| formula | space group | case | theory | remark | result | experiment |
|---|---|---|---|---|---|---|
| c-boron arsenide | - | ε_[001] = +1.5%, uniaxial | PET-MAD-S 1.6 (machine-learned potential) | - | average volume per atom 13.8 Å^3/atom | unstrained BAs (F-43m): volume = 13.63 Å³/atom (diffraction) |
| Ca₂SeF₂ | P3̄m1 | - | LDA | - | theoretical Eg 2.51 eV | - |
| VPd₂Au | P4/mmm | ε_[100] = -1.5%, uniaxial | HISS+SOC | - | theoretical Eg 0.00 eV | - |
| ZrIrCoAl | F4̄3m | - | r²SCAN | - | E_form -0.82 eV atom⁻¹ | - |
| KRbTe | F4̄3m | - | PBEsol | - | average volume per atom 47.2 Å^3/atom | - |
| BaZnO2 | Cmcm | - | HSE06 | - | theoretical direct gap Eg,dir 3.873 eV | - |
| Mg₂YNbO₆ | R3 | - | SevenNet-0 (machine-learned potential) | - | second-order elastic constant C44 65.86 GPa; ν_VRH 0.297; longitudinal wave velocity of the polycrystalline aggregate 7.041 km/s; S-wave velocity of the polycrystalline material 3.784 km/s; Debye characteristic temperature from elastic data 547.9 K | - |
| ordered Cs₀.₅Rb₀.₅CaSb | P4mm | - | HSE06 | - | theoretical Eg 2.12 eV | - |
| CaPbTe₂ | R3̄m | - | PBEsol | - | total (electronic + ionic) dielectric constant 27.3 | - |
| ordered Mg₀.₂₅Cd₀.₂₅Zn₀.₅S | R3m | ε_[112̄0] = -1.2%, uniaxial | HSE06 | - | theoretical direct gap Eg,dir 2.762 eV | - |
| V₆Pd₂CuAu | Amm2 | - | r²SCAN | - | unit-cell parameter a 4.268 angstrom; lattice constant b 4.272 angstrom; cell length c 15.17 angstrom; density 9.357 g/cm³; mean nearest-neighbour (NN) spacing 2.571 angstrom; shortest bond length from Cu to its first coordination sphere 2.642 angstrom | - |
| Na₃In₂GaO₆ | P3̄1m | ε_[0001] = +2%, uniaxial | r2SCAN+rVV10+SOC | - | strain-induced change in total energy 3.270 meV atom⁻¹; axial stress under uniaxial loading (tensile positive) 4.372 GPa | - |
| zinc telluride | P4₂/mnm | - | PBEsol | - | average volume per atom 29.4 Å^3/atom | ZnTe (F-43m): volume = 28.22 Å³/atom (diffraction) |
| TlScF₆ | R3̄ | ε_[0001] = +2.4%, uniaxial | PBEsol | - | theoretical direct gap Eg,dir 4.127 eV | - |
| Cu₃Sc₃SiSe₈ | P4̄ | (001)-plane biaxial strain: -2.4% | PET-OMAD-S (machine-learned potential) | - | strain-induced change in total energy 1.967 meV atom⁻¹; ⟨σ∥⟩ (tension positive) -0.507 GPa | - |
| CsCaInBr2Cl4 | C2 | - | HSE06 | - | theoretical direct gap Eg,dir 4.696 eV | - |
| ordered Ti₀.₅Hf₀.₅S₀.₅Se₁.₅ | P3m1 | P = 0.5 GPa | r2SCAN+rVV10 | - | volume strain εV -1.533 % | - |
| silver telluride | P6₃/mmc | - | PET-OMat-S (machine-learned potential) | - | average volume per atom 23.2 Å^3/atom | Ag2Te (P21/c): volume = 22.61 Å³/atom (diffraction) |
| C15 ZrCo₂ | - | - | WC | - | N(E) within ~0.2 eV of EF 1.264 states/eV per atom | - |
| PtTiNb2S8 | P3m1 | - | HSE06+D3(BJ) | - | average volume per atom 18.0 Å^3/atom | - |
| cadmium polonide | F4̄3m | - | PBEsol+SOC | - | E_form -0.11 eV atom⁻¹ | - |
| MnCuGa | P6₃/mmc | (112̄0)-plane biaxial strain: +0.8% | PBEsol | - | N(E) within ~0.2 eV of EF 0.586 states/eV per atom; spin polarization P close to the Fermi level -33.08 %; highest spin magnetic moment among all atomic sites 2.943 μB; strain-induced change in total energy 1.353 meV atom⁻¹; ⟨σ∥⟩ (tension positive) 2.053 GPa | - |
| Sc2HfN | Immm | - | HSE06 | doubtful: it includes the strain energy of another functional's geometry | E_form -0.97 eV atom⁻¹ | - |
| LaRuGa₅ | P4/mmm | - | r²SCAN | doubtful | N(E) within ~0.2 eV of EF 0.330 states/eV per atom | - |